Within HSE06, ordered Cs1.5Rb0.5Se (P-4m2) is found to have a calculated smallest direct gap of 2.625 eV.

Mg7S3Te4 (Imm2) was studied in HSE06, where its calculated smallest direct gap equals 2.569 eV.

Within MS0, Cu2InScO4 (P2/m) (on the lattice of Cu2InAlO4) is found to have a calculated smallest direct gap of 1.920 eV.

CaSbNO2 (Ima2) was studied in HSE06, where its calculated smallest direct gap equals 2.155 eV and its hole mass (harmonic mean over directions) equals 1.459 m_e.

Within r²SCAN, potassium orthovanadate (I-42m) is found to have a calculated smallest direct gap of 4.202 eV.

Within r²SCAN+D3(BJ), ordered In0.5Al0.5Sb (P-4m2) (+2% biaxial strain in the (001) plane, other dimensions held) is found to have a calculated smallest direct gap of 0.694 eV.

TiZrSnSe6 (R3) (on the lattice of HfZrSnSe6) was studied in r²SCAN (remark: doubtful: the gap is so narrow that the bands may be crossed or inverted), where its calculated smallest direct gap equals 0.555 eV.

Sc2GeTe4 (C2/m) was studied in LC-ωPBE, where its calculated smallest direct gap equals 5.111 eV.

Ag2CdGeTe2Se2 (C2) (-1.5% biaxial strain in the (100) plane) was studied in HSE12, where its calculated smallest direct gap equals 1.023 eV.

Within DD-r²SCANH, TlHI2 (C2/c) is found to have a calculated smallest direct gap of 4.733 eV.

Within evGW@r²SCAN, Sr3Ti2ZrO9 (P-3m1) (+2.4% biaxial strain in the (0001) plane) is found to have a calculated smallest direct gap of 4.781 eV.

T′-La2PdO4 (I4/mmm) was studied in HSE06 (remark: doubtful), where its calculated smallest direct gap equals 1.450 eV.

Within PBEsol, TlKCl2 (R-3m) is found to have a calculated smallest direct gap of 3.525 eV.

Within HISS+SOC, Al3BP4 (Pmm2) is found to have a calculated smallest direct gap of 2.007 eV.

Within rSCAN, ordered In0.5Ga0.5N (I-42d) is found to have a calculated smallest direct gap of 0.782 eV. Measurements on In0.5Ga0.5N (alloy, wurtzite, P63mc) find a band gap of 1.75 eV (film, 295 K, optical absorption).

Al5PAsSb3 (Imm2) (at 2 GPa) was studied in evGW0@r²SCAN, where its calculated smallest direct gap equals 1.693 eV.